Simulation summary

| Formula | Space group | Case | Method | Remark | Result | measured |
|---|---|---|---|---|---|---|
| InGaP2 | Cm | - | HISS | doubtful: the result may owe much to the strain of another method's geometry | calculated smallest direct gap 2.262 eV | Ga0.5In0.5P (alloy, F-43m): band gap 1.85 eV (direct) |
| monoclinic Ga4N3As(010) surface | Cm | 5.0 Å thick film | HSE06 | - | calculated smallest direct gap 1.826 eV | - |
| RbKCl2 | Fm-3m | (110) surface, 8.1 Å film | OFR2 | - | calculated smallest direct gap 4.365 eV | - |
| rhombohedral thorium nitride fluoride(10-10) surface | R-3m | 3.4 Å thick film | r2SCAN | - | calculated smallest direct gap 1.549 eV | bulk ThNF (R-3m): band gap 3.0 eV (approximate experimental value) |
| rhombohedral ordered Cd0.6Zn0.4Se0.4Te0.6 | R3m | - | HISS | - | calculated smallest direct gap 1.517 eV | - |
| hexagonal Ca3STe2(10-10) surface | P6_3/mmc | 11.0 Å thick film | HSE06 | doubtful: the cells may differ in a second way, such as a distortion that only some of them made, so their differences needn't come from the stated change | calculated smallest direct gap 1.106 eV | - |
| Pt2SSe3 | Cm | sheet, 2 layers | HSEsol | - | calculated smallest direct gap 1.419 eV | - |
| InSeF | C2/m | sheet, 2 layers | HSE06+D3 | - | calculated smallest direct gap 2.600 eV | - |
| MgCd3Zn2S6 | - | slab model of the (10-10) surface, t_film ≈ 12 Å, surface ∥ parent {11-20}_hex, Se replacing the outermost S | HSE06 | - | calculated smallest direct gap 3.204 eV | - |
| rhombohedral Rb2K2CdP2(11-20) surface | R-3m | 5.8 Å thick film | HSE06 | - | calculated smallest direct gap 0.964 eV | - |
| hexagonal ordered Ba0.5Ca0.5As | P-6m2 | - | HISS+SOC | - | calculated smallest direct gap 1.208 eV; hole effective mass (harmonic mean over directions) 0.620 m₀ | - |
| ordered K0.5Na0.5GeAs | - | slab model of the (11-20) surface, approximately 8 Å thick | LDA | - | calculated smallest direct gap 0.731 eV | - |
| Pb3S2Se | C2/c | - | PBEsol | - | calculated smallest direct gap 0.190 eV | - |
| hexagonal PbZnSe2 | P6_3mc | 2D sheet, layer count 1 | HSE06 | - | calculated smallest direct gap 1.087 eV | - |
| orthorhombic FrAuSe(100) surface | Cmcm | 14.6 Å thick film | PBEsol | - | calculated smallest direct gap 1.498 eV | - |
| Cs2ThCl6 | Fm-3m | (111) surface, 12.3 Å film | HSEsol | - | calculated smallest direct gap 6.572 eV | - |